First-principles data

compound & symmetry & case & method & remark & result & observed \\
\hline
zinc-blende GaN & F-43m & -0.75% biaxial strain in the (001) plane & HSE06@PBE & - & calculated band gap 2.78 eV & unstrained GaN (zincblende, F-43m): band gap = 3.3 eV (0 K, direct) \\
orthorhombic HfWO5 & Pmn21 & under 8 GPa pressure & PBE & - & calculated band gap 0.80 eV & - \\
orthorhombic AlGaPAs & Pmc21 & under +3.6% shear between [001] and [010] & PBEsol & - & mean electron mass 0.23 m_e & - \\
rhombohedral MoCo & R-3m & +1.5% biaxial strain in (0001), no Poisson relaxation & PBE & - & mean distance to the nearest neighbour 2.671 Å; shortest distance from Mo to its first shell of neighbours 2.671 Å; longest distance from Mo to its first shell of neighbours 2.714 Å & - \\
tetragonal chromium nitride & I4/mmm & -1.2% biaxial strain parallel to (001) & LDA & doubtful: the average over energy may be far from the value at the Fermi level itself, and can even change the other way & density of states within about 0.4 eV of the Fermi level 0.806 states/eV per atom & - \\
rhombohedral Ge9Si & R3m & ε_[11-20] = +1%, uniaxial & MACE-MPA-0 (machine-learned potential) & - & volume 23.1 Å³/atom & - \\
B2 AlRu & Pm-3m & constrained to the TiRu lattice & PBE & - & density of states within about 0.2 eV of the Fermi level 0.914 states/eV per atom; mean Fermi velocity 4.931 10⁵ m/s; shear modulus (Hill average) 83.62 GPa; Young's modulus (Hill average) 209.9 GPa; elastic constant C11 234.6 GPa; elastic constant C12 97.31 GPa & unstrained AlRu (Pm-3m): shear modulus = 106 GPa (polycrystal, experimental column of Table 8); unstrained AlRu (B2, Pm-3m): Young's modulus = 267 GPa \\
orthorhombic PdCo2F6 & Cmce & - & PBE+U & - & volume 12.5 Å³/atom & - \\
hexagonal MgY2GeS6 & P-6m2 & - & r²SCAN & - & density of states within about 0.2 eV of the Fermi level 0.424 states/eV per atom & - \\
monoclinic PdCoSi2 & P21/m & - & MACE-MPA-0 (machine-learned potential) & - & energy of formation -0.55 eV/atom & - \\
monoclinic HfZrCl8 & P2 & - & HSE06@PBE & - & calculated smallest direct gap 5.260 eV & - \\
trigonal HfSnS2Se2 & P3m1 & -3.6% biaxial strain parallel to (0001) & PBE+D3(BJ) & - & lattice constant a 3.570 Å; lattice constant c 12.10 Å; density 6.454 g/cm³; mean distance to the nearest neighbour 2.578 Å; shortest distance from S to its first shell of neighbours 2.520 Å; longest distance from S to its first shell of neighbours 2.558 Å & - \\
WMoSi2C4 & P3m1 & - & PET-OMAD-S (machine-learned potential) & - & bulk modulus 227 GPa & - \\
orthorhombic LiC & Immm & +4.5% biaxial strain parallel to (001) & PBEsol & - & longest distance from Li to its first shell of neighbours 2.518 Å & - \\
Ba2FeWO6 double perovskite & Fm-3m & +2% biaxial strain parallel to (001) & CHGNet 0.3.0 (machine-learned potential) & - & energy relative to the unstrained cell 0.761 meV/atom; mean in-plane stress, positive in tension 1.282 GPa & - \\
rhombohedral CaIn2ZrO6 & R32 & constrained to the PbIn2ZrO6 lattice & PBE & doubtful & hole mass (harmonic mean over directions) 1.755 m_e & - \\
NbN & Fm-3m & on the lattice of ZrN & PBE & - & density of states within about 0.2 eV of the Fermi level 0.554 states/eV per atom; mean Fermi velocity 7.471 10⁵ m/s; shear modulus (Hill average) 83.58 GPa; Young's modulus (Hill average) 216.9 GPa; elastic constant C11 348.8 GPa; elastic constant C12 93.19 GPa & unstrained NbN (Fm-3m): shear modulus = 165 GPa (Voigt average of elastic constants measured by neutron scattering), Young's modulus = 400 GPa (sound velocity), C11 = 608 GPa (295 K, neutron scattering), C12 = 134 GPa (295 K, neutron scattering) \\
rhombohedral MgCdSn2O6 & R3 & under +3.6% shear between [11-20] and [0001] & PBE & - & mean distance to the nearest neighbour 2.089 Å; shortest distance from Sn to its first shell of neighbours 2.063 Å; longest distance from Sn to its first shell of neighbours 2.164 Å & - \\
tetragonal lanthanum copper oxyselenide & P4/nmm & -1.5% biaxial strain parallel to (110) & r2SCAN+D3(BJ) & - & mean electron mass 0.53 m_e & - \\
tetragonal Ga2PSb & P-4m2 & +1% biaxial strain parallel to (001) & PBE+D3(BJ) & - & volume 24.7 Å³/atom & - \\
rhombohedral PbSnSTe & R3m & under 2 GPa pressure & PBE & doubtful: the gap is so narrow that the bands may be crossed or inverted & calculated smallest direct gap 0.147 eV & - \\
orthorhombic Zn4Te2SSe & Amm2 & under 6 GPa pressure & PBE+D3 & - & calculated smallest direct gap 1.035 eV & - \\
trigonal InGa5As6 & P3m1 & ε_[0001] = -1%, uniaxial & PBEsol & - & mean transverse strain 0.144 % & - \\
monoclinic Al8As7Sb & Pm & +2% biaxial strain in (001), no Poisson relaxation & PBEsol & - & energy relative to the unstrained cell 8.882 meV/atom; mean in-plane stress, positive in tension 2.941 GPa & - \\
PdCo2Ni & P21/m & +2% biaxial strain in the (100) plane & PBE & - & density of states within about 0.2 eV of the Fermi level 0.993 states/eV per atom; spin polarisation near the Fermi level -69.20 %; largest spin moment on one atom 1.803 μB & - \\
rhombohedral Al3V3N8 & R-3m & - & PBE & - & lattice constant a 5.817 Å; lattice constant c 14.09 Å; density 4.175 g/cm³; mean distance to the nearest neighbour 1.882 Å; shortest distance from N to its first shell of neighbours 1.814 Å; longest distance from N to its first shell of neighbours 2.029 Å & - \\
CsRbHfI6 & F-43m & - & HSE06 & - & calculated band gap 2.97 eV & - \\
cubic yttrium platinum bismuthide & F-43m & -4.5% biaxial strain parallel to (111) & PET-OMat-S (machine-learned potential) & - & lowest optical phonon at the zone centre (negative if imaginary) 105.6 cm⁻¹ & - \\
orthorhombic TiMo2NbO8 & Cmm2 & - & WC & - & density of states within about 0.4 eV of the Fermi level 0.441 states/eV per atom & - \\
cubic Ba2ZrSnO6 & Fm-3m & - & PBEsol & - & density 6.742 g/cm³; mean distance to the nearest neighbour 2.244 Å; lattice constant a 8.301 Å; mean distance from the Zr site to its 6 nearest neighbours 2.081 Å & - \\
tetragonal YSc2InN4 & I-4m2 & - & PBE & - & energy of formation -1.25 eV/atom & - \\
rhombohedral zinc silicon nitride & R3m & under 5 GPa pressure & LDA & - & calculated smallest direct gap 0.963 eV & - \\